DFT results

Formula & Symmetry & System & Method & Remark & Electron work function [eV] & experimental value \\
\hline
Ni2Cu3(001) slab & Immm & film thickness 12.4 Å & vdW-DF-C09 & - & 4.76 & - \\
fcc copper(110) slab & - & film thickness 5.0 Å & LDA & - & 4.82 & work function 4.48 eV (single crystal, (110) face, photoelectric yield) \\
PdNi3Si4(010) slab & P21/m & film thickness 6.8 Å & r2SCAN & - & 4.73 & - \\
MoReS4 & C2/m & sheet, 1 layer & r2SCAN & - & 4.61 & - \\
W5Mo(010) slab & Cmmm & film thickness 9.0 Å & LDA & - & 4.78 & - \\
WMoN2 & P3m1 & (11-20) surface, 8.7 Å film & LDA & - & 4.29 & - \\
Nb2Mo3 & - & (100) thin film, roughly 13 Å in thickness, corresponding to a {211} face of the cubic parent & LDA & - & 4.28 & - \\
CaBe2Ge2(100) slab & P4/nmm & film thickness 6.1 Å & LDA & - & 4.22 & - \\
MnCoPdNi(110) slab & Pmm2 & film thickness 4.2 Å & revPBE & - & 4.42 & - \\
Fe & Fm-3m & (001) surface, 18.7 Å film & PBEsol & doubtful & 5.06 & Fe (Im-3m): work function 4.67 eV ((001) face) \\
Li2GaPTe & - & (110) thin film, thickness ≈ 10 Å, indices referred to the ordered cell, Cu substituted for the outermost Li & PBE & - & 4.90 & - \\
Au3In(100) slab & Pmmn & film thickness 7.1 Å & PBE & - & 4.86 & - \\